Calculated properties

According to LDA, a neutral native fluorine interstitial in CsHgBiF6 in P312 (27 atoms/cell) has a calculated widest gap near the Fermi level of 3.021 eV and a calculated gap between filled and empty levels of 0.218 eV. At the HSE06 level, a cadmium atom occupying a zinc lattice site (site 4 of 4) in Hg3Zn4Te7 in Cm (substituted fraction x = 1/12) shows a calculated widest gap near the Fermi level of 0.879 eV and a calculated gap between filled and empty levels of 0.879 eV. In the lab, Si (Cmcm) shows a band gap of 1.29 eV (powder, optical absorption edge). At the M08-SO level, open-framework Si (Si24) in Cmcm shows a calculated widest gap near the Fermi level of 3.073 eV and a calculated gap between filled and empty levels of 3.073 eV. At the LDA level, a neutral O interstitial in LaBiO3 in P21/c (40-atom cell) shows a calculated widest gap near the Fermi level of 2.105 eV and a calculated gap between filled and empty levels of 0.209 eV.